First-principles data

Ba2SrMn2O8 (R-3m) / PBEsol+SOC / maximum spin magnetic moment on a single atom 1.564 μB / maximum absolute m_orb over all atomic sites 0.033 μB
monoclinic wolframite-type CuO4W / r2SCAN meta-GGA (remark: not the ground state) / maximum spin magnetic moment on a single atom 0.707 μB; vs measured: CuO4W (triclinic cuproscheelite, P-1): ordered moment 0.67 μB (for Cu)